Simulation summary

formula	symmetry	theory	remark	result	experiment
Cs3Fe2S4	P2/m	r²SCAN	-	largest site-resolved magnetic moment 3.34 Bohr magnetons; J_s 0.00 T; energy gain of the FM state over the most stable alternative spin configuration -214 meV per magnetic atom	-
Mn3Co2O8	No. 160	r2SCAN+U	-	largest site-resolved magnetic moment 2.63 Bohr magnetons; J_s 0.25 T	-
Pd2MgEu	No. 194	GGA-PBE	-	largest site-resolved magnetic moment 6.66 Bohr magnetons; J_s 0.00 T; absolute spin polarisation at the Fermi level 0.0 %; energy gain of the FM state over the most stable alternative spin configuration -2 meV per magnetic atom	-
VSiF6	No. 149	r2SCAN+U	-	largest site-resolved magnetic moment 2.32 Bohr magnetons; J_s 0.00 T; energy gain of the FM state over the most stable alternative spin configuration -1 meV per magnetic atom	-
CrPt3Ge	P4/nmm	GGA-PBE	-	largest site-resolved magnetic moment 2.55 Bohr magnetons; J_s 0.00 T; absolute spin polarisation at the Fermi level 0.0 %; energy gain of the FM state over the most stable alternative spin configuration -386 meV per magnetic atom	-
MnBeO2	No. 115	r2SCAN+U+rVV10	-	largest site-resolved magnetic moment 3.85 Bohr magnetons; J_s 0.00 T; energy gain of the FM state over the most stable alternative spin configuration -303 meV per magnetic atom	-
GaIr3AcGd	No. 160	r²SCAN	the magnetic order is undecided	largest site-resolved magnetic moment 7.04 Bohr magnetons; J_s 0.72 T; absolute spin polarisation at the Fermi level 8 %; energy gain of the FM state over the most stable alternative spin configuration 0.0 meV per magnetic atom	-
Co2Sr2O5	No. 47	r2SCAN+U	-	largest site-resolved magnetic moment 2.75 Bohr magnetons; J_s 0.00 T; energy gain of the FM state over the most stable alternative spin configuration -275 meV per magnetic atom	SrCoO2.5 (Ima2): ordered moment = 3.12 μB (for Co, give or take 0.13, the larger of two, on the octahedral site, at 10 K, by neutron diffraction, on a powder)
K2AgCrCl6	P-3m1	r2SCAN+U	-	largest site-resolved magnetic moment 2.76 Bohr magnetons; J_s 0.00 T; energy gain of the FM state over the most stable alternative spin configuration -1 meV per magnetic atom	-
chromium(II) selenide (CrSe)	No. 131	r2SCAN+rVV10	-	largest site-resolved magnetic moment 3.52 Bohr magnetons; J_s 0.99 T; energy gain of the FM state over the most stable alternative spin configuration 2.5 meV per magnetic atom	CrSe (P63/mmc): ordered moment = 2.9 μB (powder, for Cr, in the basal plane, neutron diffraction)
Fe2CoNiSr4O12	No. 160	r²SCAN	-	largest site-resolved magnetic moment 2.79 Bohr magnetons; J_s 0.00 T; absolute spin polarisation at the Fermi level 0.0 %; energy gain of the FM state over the most stable alternative spin configuration -24 meV per magnetic atom	-
Rh4Ni7H4	No. 139	r²SCAN	the magnetic order is undecided	largest site-resolved magnetic moment 1.01 Bohr magnetons; J_s 0.56 T; absolute spin polarisation at the Fermi level 49 %; energy gain of the FM state over the most stable alternative spin configuration 0.0 meV per magnetic atom	-
Mn2PrO5	No. 55	r2SCAN+U	4f moments left out; the magnetic order is undecided	largest site-resolved magnetic moment 3.28 Bohr magnetons; J_s 0.86 T; energy gain of the FM state over the most stable alternative spin configuration 0.0 meV per magnetic atom	-
CoYH4	No. 63	GGA-PBEsol	-	largest site-resolved magnetic moment 0.63 Bohr magnetons; J_s 0.00 T; absolute spin polarisation at the Fermi level 0.0 %; energy gain of the FM state over the most stable alternative spin configuration -28 meV per magnetic atom	-
U7As2N10	No. 164	r²SCAN	-	largest site-resolved magnetic moment 0.94 Bohr magnetons; J_s 0.25 T; absolute spin polarisation at the Fermi level 100 %; energy gain of the FM state over the most stable alternative spin configuration 7 meV per magnetic atom	-
MnAgF3	No. 70	r2SCAN+U	the magnetic order is undecided	largest site-resolved magnetic moment 4.26 Bohr magnetons; J_s 0.72 T; energy gain of the FM state over the most stable alternative spin configuration 0.0 meV per magnetic atom	-